Computed values

## gold manganese sulfide AuMnS2 (space group R-3m)
DFT (PBEsol) results
calculated energy band gap: 0.00 eV

## CdSiNSb (space group P3m1), 0.5 GPa
DFT-LDA results
calculated energy band gap: 0.00 eV

## rocksalt carborundum (space group Fm-3m), +3.6% [111] uniaxial strain, lateral dimensions fixed
revPBE results
calculated energy band gap: 0.00 eV
experiment: unstrained SiC (2H, P63mc): band gap 3.2 eV

## alpha-PbO (space group P4/nmm), -1.5% biaxial strain in the (001) plane
HSE06 hybrid DFT results
calculated energy band gap: 1.88 eV
experiment: unstrained PbO (α, P4/nmm): band gap 1.96 eV (direct)

## Hf2SnSiO8 (space group I-4m2)
HSE06@PBE results
calculated energy band gap: 5.13 eV

## LiTaO3 (space group P4/mbm)
DFT (PBE) results
calculated energy band gap: 2.39 eV
experiment: LiTaO3 (R3c): band gap 4.7 eV

## hafnium titanium vanadium nitride HfTiVN3 (space group P3m1), -0.8% equibiaxial strain in (10-10)
WC results
calculated energy band gap: 0.00 eV

## Li2TaNbO6 (space group R3), at 6 GPa
PBEsol0 results
calculated energy band gap: 5.87 eV

## Bi2Sr2CaCu2O8 (space group I4/mmm), 4.5 GPa
optB88-vdW results
calculated energy band gap: 0.00 eV

## Hf3SSe5 (space group R3), -0.5% equibiaxial strain in (0001)
HSE06@PBE results
calculated energy band gap: 1.28 eV

## tungsten molybdenum sulfide W3MoS8 (space group P-6m2), -1.5% equibiaxial strain in (0001)
HSE06@PBE results
calculated energy band gap: 1.34 eV
experiment: Mo0.25W0.75S2 (alloy, P63/mmc): band gap 2.27 eV (1 layer, 300 K, scanning tunnelling spectroscopy)

## zirconium hafnium oxide ZrHf3O8 (space group C2/m)
DFT (PBE) results
calculated energy band gap: 4.28 eV

## SnGe2Te3 (space group P1), P1 ordering, 50% unlike pairs
GLLB-SC results
calculated energy band gap: 0.47 eV

## Sn3S2Se4 (space group C2/m), +0.5% equibiaxial strain in (100)
DFT-LDA results
calculated energy band gap: 0.45 eV

## AlBN2 (space group P-62m), 2 GPa
HSE06@PBE results
calculated energy band gap: 3.48 eV

## WReSe4 (space group P-6m2)
rSCAN results
calculated energy band gap: 0.00 eV